Computed values

crystal  symmetry  case  method  remark  result  experiment
monoclinic AlCuNi  Cm  -  GGA-PBE  -  formation enthalpy -0.27 eV per atom  -
tetragonal AgCeSb2  P4/nmm  -  PET-OMat-S (machine-learned potential)  -  cell volume per atom 25.5 Å3/atom  volume 25.53 Å³/atom (diffraction)
orthorhombic InAlSc4Y2N8  Fmmm  -  DFT-LDA  -  calculated density 5.491 g/cm^3; avg. NN distance rNN 2.193 angstrom; a-axis lattice constant 6.375 angstrom; cell length b 9.174 angstrom; length of lattice vector c 12.65 angstrom; mean nearest-neighbour (NN) distance of aluminum for a coordination number of 6 2.129 angstrom  -
tetragonal AlGaBiInSb4  I-4  -  MACE-MPA-0 (machine-learned potential)  -  cell volume per atom 34.4 Å3/atom  -
orthorhombic Co2Fe3Ti(100) surface  Cmmm  film thickness 4.0 Å  GGA-PBE  doubtful  surface energy 2.24 J/m2  -
Cd2AsCl  P3m1  -  GGA-PBEsol  -  lowest optical phonon frequency at Γ (imaginary shown as negative) 30.43 cm^-1  -
cubic AlAg2Sc(110) surface  Fm-3m  film thickness 4.6 Å  GGA-PBE  doubtful: it includes the strain energy of another functional's geometry  surface energy 1.25 J/m2  -
trigonal InSc2N3(10-10) surface  P-3m1  film thickness 5.6 Å  RPBE  doubtful: it includes the strain energy of another functional's geometry  surface energy 2.58 J/m2  -
tetragonal AlGaIn2N4  I-4  neutral N(i) center, 32 atoms per supercell, pure elements as reference  r²SCAN  doubtful: it includes the strain energy of another functional's geometry  formation energy E_f 3.94 eV  -
4H-SiC  P63mc  (10-10) surface, 8.0 Å film, hydrogen-capped  r²SCAN  -  E_vac − E_VBM 5.21 eV  -
tetragonal SnSiTe  P4/nmm  P(Te) center, sublattice concentration 1/8  DFT-LDA  -  density of states within about 0.4 eV of the Fermi energy 0.409 states/eV per atom  -
orthorhombic SnZr2Ba3O9  Cmmm  -  r²SCAN  -  a-axis lattice constant 5.902 angstrom; cell length b 17.70 angstrom; length of lattice vector c 4.194 angstrom; calculated density 6.496 g/cm^3; avg. NN distance rNN 2.251 angstrom; mean nearest-neighbour (NN) distance of barium for a coordination number of 12 2.956 angstrom  -
trigonal ZrHf2CN2  P-3m1  neutral O(i) center, 24-atom host supercell  r²SCAN  -  density of states within about 0.4 eV of the Fermi energy 0.183 states/eV per atom  -
half-Heusler MgLiP  F-43m  Se(P) center, sublattice concentration 1/16  r²SCAN  -  a-axis lattice constant 5.986 angstrom; avg. dopant–NN distance (8 neighbors) 2.728 angstrom; atomic volume change ΔΩ/Ω0 0.463 %  -
Zr2TiSnN4Cl4  Fmm2  Sb substituting for Zr, 1 in 6  r2SCAN+D3(BJ)  doubtful: it includes the strain energy of another functional's geometry  substitution energy 6.26 eV  -
rocksalt hafnium mononitride(001) surface  -  film thickness 11.3 Å  GGA-PBEsol  doubtful: it includes the strain energy of another functional's geometry  surface energy 1.77 J/m2  -
monoclinic AlGaLi2O4  C2/m  -  GGA-PBE  -  a-axis lattice constant 9.796 angstrom; cell length b 2.885 angstrom; length of lattice vector c 5.015 angstrom; calculated density 4.150 g/cm^3; avg. NN distance rNN 1.993 angstrom; β (conventional cell) 99.67 deg  -
berndtite (tin(IV) sulfide)  P-3m1  2D sheet, 1L nanosheet  PBE+D3(BJ)  -  cleavage energy 0.32 J/m2  -
trigonal Ti2ZrN3  P-3m1  neutral V(Zr) center, 24-atom host supercell  GGA-PBE  -  density of states within about 0.4 eV of the Fermi energy 0.370 states/eV per atom  -
alpha-lead(II) fluoride  Pnma  -  DFT-LDA  -  calculated smallest valence-to-conduction band gap at the same k-point 4.377 eV  PbF2 (Fm-3m): band gap 5.84 eV (298 K, reflectance)
orthorhombic MoWS3Te  Pmn21  2D sheet, 1L nanosheet  HSE06@PBE  -  calculated VBM–CBM gap 2.10 eV  -
orthorhombic WTaSi4(010) surface  Cmmm  film thickness 11.9 Å  MACE-MPA-0 (machine-learned potential)  -  surface energy 2.03 J/m2  -
CrB-type nickel monoboride(001) surface  -  film thickness 8.9 Å  GGA-PBE  -  vacuum work function 5.06 eV  -
1T-SnSe2  P-3m1  sheet, 2 layers  r2SCAN+rVV10  -  E_vac − E_VBM 6.27 eV  -
monoclinic TaInS2Se2  Pm  2D sheet, 3-layer  PBE+D3(BJ)  doubtful: the smearing may have much effect on the result  electron affinity 5.51 eV  -
tetragonal ordered Sn0.5Ge0.5S2  I41/a  -  r2SCAN+D3(BJ)  doubtful  directional harmonic mean hole mass ⟨1/mh*⟩⁻¹ 1.219 m0  -
calcium fluoride (CaF2)  -  (010)-oriented slab, about 7 Å thick, with chlorine in place of the outermost fluorine  HSEsol  -  E_vac − E_VBM 9.10 eV  -
monoclinic Pd4CoFe  Cm  -  SevenNet-0 (machine-learned potential)  -  cell volume per atom 14.2 Å3/atom  -
monoclinic ReWS3Te  P21/m  2D sheet, 3-layer  r2SCAN+rVV10  -  avg. NN distance rNN 2.435 angstrom; geometric thickness (center to center of the outermost atoms) 16.71 angstrom; average spacing between adjacent layers 6.603 angstrom  -
monoclinic InCu2LaO4(010) surface  C2/m  film thickness 9.1 Å  DFT-LDA  -  electron affinity 3.26 eV  -
monoclinic SnMgO2  Pm  neutral V(Mg) center (site 1 of 3), 24 atoms per supercell, pure elements as reference  DFT-LDA  doubtful: it includes the strain energy of another functional's geometry  formation energy E_f 5.50 eV  -
orthorhombic germanium(IV) sulfide (GeS2)  Fdd2  -  GGA-PBE  -  cell volume per atom 29.4 Å3/atom  volume 24.82 Å³/atom (diffraction)